{"formula": "ScGa3O6", "sg": "Cm", "xc": "r2SCAN", "theoretical smallest direct gap [eV]": 3.482}
{"formula": "rhombohedral GeTe", "case": "+1.2% uniaxial strain along [0001]", "lab value": "unstrained GeTe (Fm-3m): volume 27.16 Å³/atom (diffraction)", "xc": "PET-MAD-S 1.6 (machine-learned potential)", "volume [Å³ per atom]": 28.1}
{"formula": "Hf2ZrS6", "sg": "P-3m1", "case": "+3% shear strain between [11-20] and [1-100]", "xc": "LDA", "remark": "doubtful", "mean electron effective mass [electron masses]": 0.49}
{"formula": "Ta2WCN2", "sg": "Amm2", "case": "+2.4% biaxial strain in the (100) plane", "xc": "RPBE", "density of states within about 0.2 eV of the Fermi level [states/eV per atom]": 0.061}
{"formula": "MoWO6", "sg": "P4mm", "xc": "r2SCAN", "theoretical smallest direct gap [eV]": 0.346}
{"formula": "InGa2AlO6", "sg": "Cm", "xc": "PBEsol", "shortest distance from Al to its first shell of neighbours [Å]": 1.762, "longest distance from Al to its first shell of neighbours [Å]": 1.808}
{"formula": "RuPtGeSi", "sg": "P21", "case": "-2.25% biaxial strain in the (010) plane", "xc": "PBE", "energy relative to the unstrained cell [meV/atom]": 10.59, "mean in-plane stress, positive in tension [GPa]": -5.077}
{"formula": "Pb2NbTiO6", "sg": "P4/mmm", "case": "+1.2% biaxial strain in the (110) plane", "xc": "LDA", "strain normal to the (110) plane [%]": -1.213}
{"formula": "B2 NiMn", "sg": "Pm-3m", "case": "+2% biaxial strain in the (001) plane, other dimensions held", "xc": "LDA", "density of states within about 0.2 eV of the Fermi level [states/eV per atom]": 0.714, "mean Fermi velocity [10⁵ m/s]": 3.790, "spin polarisation near the Fermi level [%]": -60.27, "largest spin moment on one atom [μB]": 3.649, "energy relative to the unstrained cell [meV/atom]": 10.79, "mean in-plane stress, positive in tension [GPa]": 7.193}
{"formula": "InGaAlN3", "sg": "Imm2", "case": "+3.6% biaxial strain in the (001) plane", "xc": "PBE", "theoretical smallest direct gap [eV]": 1.184}
{"formula": "Li3SrAlTe4", "sg": "P-43m", "xc": "SevenNet-0+D3(BJ) (machine-learned potential)", "formation energy [eV per atom]": -0.75}
{"formula": "Ni2AgSn", "sg": "Fm-3m", "case": "+2.4% biaxial strain in the (110) plane", "xc": "LDA", "density of states within about 0.2 eV of the Fermi level [states/eV per atom]": 0.577, "mean Fermi velocity [10⁵ m/s]": 6.021}
{"formula": "SiSbBr", "sg": "P3m1", "xc": "MACE-MPA-0 (machine-learned potential)", "remark": "doubtful: it includes the strain energy of another functional's geometry", "formation energy [eV per atom]": 0.05}
{"formula": "BaSb2Te4", "case": "nanosheet, on the lattice of PbSb2Te4", "xc": "vdW-DF", "electron affinity [eV]": 4.48}
{"formula": "CsLuC2O6", "sg": "C2/c", "xc": "SevenNet-0 (machine-learned potential)", "remark": "without LO-TO splitting", "highest zone-center phonon frequency [cm⁻¹]": 1510}
{"formula": "PbO", "sg": "Cmce", "lab value": "PbO (phase not stated): formation enthalpy -217.32 kJ/mol, or -1.1262 eV/atom (298.15 K)", "xc": "rev-vdW-DF2", "formation energy [eV per atom]": -1.22}